Within PET-OMat-S (machine-learned potential), HfSnO<sub>4</sub> [Cmmm] (uniaxial [001] strain of -1%) (remark: without LO-TO splitting) is found to have a highest zone-center phonon of 740 cm⁻¹.

indium oxide [P-3m1] was studied in DFT-PBE, where its electron effective mass equals 0.13 electron masses. When In2O3 (Ia-3) is measured, the electron mass is 0.3 m_e (density-of-states).

Within HSE06@PBE, yttrium orthoaluminate [R-3c] is found to have a calculated smallest direct gap of 7.079 eV.

spinel cadmium aluminate was studied in DFT-PBEsol (remark: without LO-TO splitting), where its highest zone-center phonon equals 763 cm⁻¹.

Y<sub>2</sub>AuNiO<sub>6</sub> [P2<sub>1</sub>/c] was studied in PBE+U, where its lattice constant a equals 5.386 Å, its lattice constant b equals 5.979 Å, its lattice constant c equals 9.257 Å and its β of the conventional cell equals 125.5 °.

BaCdPF [P4/nmm] was studied in DFT-PBEsol (remark: doubtful), where its static dielectric constant equals 18.4.

Within DFT-PBEsol, CrB-type ThIr is found to have a volume of 22.7 Å³ per atom.

Within DFT-PBEsol, GaAlSb<sub>2</sub> [P3m1] is found to have a shear modulus (Hill average) of 29.06 GPa, a Young's modulus (Hill average) of 73.66 GPa, an elastic constant C11 of 96.07 GPa, an elastic constant C12 of 35.12 GPa and an elastic constant C13 of 25.14 GPa.

6H-SiC [P63mc] (+1.5% uniaxial strain along [0001]) was studied in DFT-PBEsol, where its hole mass (harmonic mean over directions) equals 0.696 m_e. Experimentally, unstrained SiC (6H, P63mc) has a hole mass of 1 m_e (single overall value).

Within BLYP, NbZrTaO<sub>6</sub> [P3m1] is found to have a density of states within about 0.2 eV of the Fermi level of 0.809 states/eV per atom.

1T-platinum diselenide [P-3m1] (+2.25% [1-100]/[0001] shear strain) was studied in PBE+D3(BJ), where its density of states within about 0.2 eV of the Fermi level equals 0.247 states/eV per atom, its energy relative to the unstrained cell equals 1.428 meV/atom and its shear stress equals 0.998 GPa.

Within DFT-PBE, Tl4PtNiH4 [No. 123] is found to have a calculated band gap of 0.00 eV.

Within PET-OMat-S (machine-learned potential), Li<sub>2</sub>ScTiRh<sub>4</sub> [R-3m] is found to have a bulk modulus of 132 GPa.

NdMn<sub>2</sub>Si<sub>2</sub> [I4/mmm] (+2% axial strain along [001] at fixed cross-section) was studied in DFT-r2SCAN, where its magnetic moment equals 1.50 μB per atom. Experimentally, unstrained NdMn2Si2 (ThCr2Si2 type, I4/mmm) has a saturation moment per atom of 1.03 μB (powder, 4.2 K, at 20 kOe, Faraday method).

Within DFT (LDA), Na<sub>2</sub>Ga<sub>2</sub>Se<sub>3</sub>Te [P3m1] is found to have a volume of 24.0 Å³ per atom.

Within r2SCAN+D3(BJ), AuAlNI [R3m] is found to have a density of 7.388 g/cm³, a mean distance to the nearest neighbour of 2.447 Å, a lattice constant a of 3.101 Å, a lattice constant c of 29.54 Å and a mean distance from the Al site to its 3 nearest neighbours of 1.793 Å.

Within MACE-MPA-0 (machine-learned potential), Zn4ZrBi2As2 [P4/mmm] (remark: without LO-TO splitting) is found to have a highest zone-center phonon of 162 cm⁻¹.

Within PET-OMAD-S (machine-learned potential), FePdAs<sub>2</sub>Se<sub>2</sub> [P2<sub>1</sub>] (at 2.5 GPa) is found to have a volume of 16.4 Å³ per atom.

Within DFT-r2SCAN, Ru3Ir [P-3m1] (-1% biaxial strain in the (11-20) plane) is found to have a lattice constant a of 2.699 Å, a lattice constant c of 17.05 Å, a density of 15.17 g/cm³, a mean distance to the nearest neighbour of 2.619 Å, a shortest distance from Ir to its first shell of neighbours of 2.651 Å and a longest distance from Ir to its first shell of neighbours of 2.738 Å.

cobalt [Fm-3m] was studied in DFT-r2SCAN, where its density of states within about 0.2 eV of the Fermi level equals 0.642 states/eV per atom, its mean Fermi velocity equals 5.473 10⁵ m/s, its spin polarisation near the Fermi level equals -59.95 %, its shear modulus (Hill average) equals 105.8 GPa, its Young's modulus (Hill average) equals 271.7 GPa and its elastic constant C11 equals 282.6 GPa. Measurements on Co (Fm-3m) find a Young's modulus of 199.7 GPa (β (fcc), 298 K) and a C11 of 225 GPa (298 K). Measurements on Co (P63/mmc) find a shear modulus of 75 GPa.

SnZnS<sub>2</sub> [Pm] (uniaxial [100] strain of +1%) was studied in rVV10, where its lattice constant a equals 4.483 Å, its lattice constant b equals 3.929 Å, its lattice constant c equals 6.115 Å, its density equals 3.944 g/cm³, its mean distance to the nearest neighbour equals 2.394 Å and its shortest distance from Sn to its first shell of neighbours equals 2.675 Å.

Within DFT (LDA), HfZrN2 [P4/mmm] (-0.5% uniaxial strain along [110]) is found to have a density of states within about 0.2 eV of the Fermi level of 0.317 states/eV per atom and a mean Fermi velocity of 9.896 10⁵ m/s.

Within DFT-PBEsol, Pb<sub>3</sub>Hf<sub>2</sub>SnO<sub>9</sub> [Cm] (remark: doubtful) is found to have a hole mass (harmonic mean over directions) of 0.899 m_e.

AsSbSeTe<sub>2</sub> [R3m] was studied in PBE+D3(BJ), where its volume equals 27.5 Å³ per atom.

TiNbCl<sub>6</sub> [Fm-3m] was studied in SevenNet-0 (machine-learned potential), where its formation energy equals -1.25 eV per atom.

Within DFT-PBE, CaMnSb<sub>2</sub> [I4/mmm] (remark: not the ground state) is found to have a density of states within about 0.2 eV of the Fermi level of 0.631 states/eV per atom, a spin polarisation near the Fermi level of -4.09 % and a largest spin moment on one atom of 3.419 μB.

Within PBE0@PBE, GeSi3O8 [P3] (-1.2% biaxial strain in the (0001) plane) is found to have a calculated smallest direct gap of 7.514 eV.

Within DFT-PBE, Cd<sub>2</sub>SeTe [R3m] (-1% biaxial strain parallel to (0001)) (remark: without LO-TO splitting) is found to have a highest zone-center phonon of 164 cm⁻¹.

zirconium diselenide [P-3m1] was studied in SevenNet-l3i5+D3(BJ) (machine-learned potential), where its volume equals 24.7 Å³ per atom.

Within optB88-vdW, LiRh<sub>2</sub>As [Fm-3m] is found to have a volume of 13.1 Å³ per atom.

Within rev-vdW-DF2, GeSi<sub>5</sub>C<sub>5</sub>Sn [P3m1] (+1.2% biaxial strain parallel to (0001)) is found to have a lattice constant a of 3.127 Å, a lattice constant c of 18.83 Å, a density of 4.079 g/cm³, a mean distance to the nearest neighbour of 1.984 Å, a shortest distance from Ge to its first shell of neighbours of 2.502 Å and a longest distance from Ge to its first shell of neighbours of 2.502 Å.

gallium arsenide [P6<sub>3</sub>/mmc] was studied in DFT (LDA), where its formation energy equals -0.03 eV per atom. As measured, GaAs (F-43m) has a formation enthalpy of -71 kJ/mol, or -0.368 eV/atom (298 K).